compound, space group, system, theory, result, observed
BaCd₂P₂, P-3m1, -, PET-OMat-S+D3(BJ) (machine-learned potential), mean phonon thermal conductivity κph at a temperature of 300 K 5.123 W/m·K; basal-plane (⊥ c) lattice thermal conductivity at T = 300 K 5.543 W/m·K; c-axis lattice thermal conductivity at 300 K 4.283 W/m·K; directionally averaged lattice thermal conductivity at 300 K without isotope scattering 5.322 W/m·K, -
CaMg₂Bi₂, P-3m1, at 1 GPa, WC, hole effective mass (harmonic mean over directions) 0.108 m_e, "CaMg2Bi2 (P-3m1) at ambient pressure: hole mass = 0.46 m_e (single crystal, density-of-states mass from room-temperature Seebeck and Hall data)"